Compound & Symmetry & System & expt. & Theory & Remark & Result \\
\hline
AgZn2InSe4 & I-42m & (102) slab & - & r2SCAN+rVV10 & - & specific surface energy 0.5 J m-2 \\
cubic perovskite BaSnO3 & - & (110) slab & - & DFT (r2SCAN) & - & specific surface energy 1.4 J m-2 \\
Ca3AsBr3 & Pm-3m & - & - & DFT (r2SCAN) & - & K0 38 GPa \\
TiW3 & Fm-3m & - & - & DFT (r2SCAN) & - & net spin moment 0.0 μ_B/atom \\
K2SiTe4 & P21/c & - & - & HSEsol & - & calculated lowest direct bandgap 2.26 eV; crystal density 4.05 g/cm^3; decomposition energy (negative if stable) -11 meV atom⁻¹ \\
Sr3AlO4F & I4/mcm & - & - & the RPA on formation and cohesion (on r2SCAN's orbitals) & - & cohesive energy E_coh from ACFDT-RPA 5.43 eV atom⁻¹; compound formation energy from RPA total energies -3.39 eV atom⁻¹ \\
Mg7Sn & P-6m2 & - & - & DFT (r2SCAN) & - & crystal density 2.66 g/cm^3; cohesive energy 1.95 eV atom⁻¹; electronic DOS g(EF) 0.429 per eV per atom \\
ilmenite AgSbO3 & - & - & - & DFT (r2SCAN) & - & net spin moment 0.0 μ_B/atom \\
FeCo3Ni3 & P63/m & - & - & DFT (r2SCAN) & - & K0 217 GPa \\
BiFeO & C2/m & (001) slab & - & DFT (r2SCAN) & - & specific surface energy 0.3 J m-2 \\
AlSiCN & P3m1 & - & - & hybrid DFT (HSE06) & - & calculated lowest direct bandgap 5.36 eV \\
In2SiTe & I-42d & - & - & r2SCAN+rVV10 & - & cell volume per atom 31 Å³ per atom \\
AsSe2 & C2 & - & - & r2SCAN+rVV10 & - & formation enthalpy -0.1 eV atom⁻¹ \\
HfZr3C2 & P-3m1 & - & - & DFT (PBEsol) & - & rigidity modulus 57.4 GPa; E-modulus 149 GPa \\
FeCo6 & C2/m & (40-1) slab & - & DFT (r2SCAN) & - & specific surface energy 2.5 J m-2 \\
delafossite CuGaO2 & - & - & bulk modulus = 202 GPa (delafossite, powder) & r2SCAN+rVV10 & - & K0 179 GPa \\
MgMnTi2O6 & R3 & - & - & hybrid DFT (HSE06) & - & formation enthalpy -2.9 eV atom⁻¹ \\
Li2VF6 & P42/mnm & - & - & r2SCAN+U & the magnetic order is undecided & largest atom-resolved magnetic moment 0.78 μB; magnetisation μ0M 0.13 T; energy advantage of parallel spin alignment over the best alternative arrangement 0.0 meV per magnetic atom \\
Rh8Pd & I4/mmm & (301) surface & - & DFT (r2SCAN) & - & E_vac − EF 5.2 eV \\
Ti4Sn & Imma & - & - & DFT (r2SCAN) & - & net spin moment 0.0 μ_B/atom \\
Tm5Co2Ag & I4/mcm & - & - & DFT (r2SCAN) & 4f moments left out; the magnetic order is undecided & largest atom-resolved magnetic moment 0.54 μB; magnetisation μ0M 0.02 T; magnitude of the spin polarisation of the Fermi-level density of states 18 %; energy advantage of parallel spin alignment over the best alternative arrangement 3 meV per magnetic atom \\
Rh5AgZn6 & Immm & - & - & DFT (r2SCAN) & - & K0 179 GPa \\
Nd6UO12 & R-3 & - & - & DFT (r2SCAN) & - & formation enthalpy -3.7 eV atom⁻¹ \\
orthorhombic SiS2 & - & - & density = 2020 kg/m³ (298 K), cohesive energy = 4.21 eV per atom (heats of formation) & DFT (r2SCAN) & - & crystal density 1.92 g/cm^3; cohesive energy 4.28 eV atom⁻¹ \\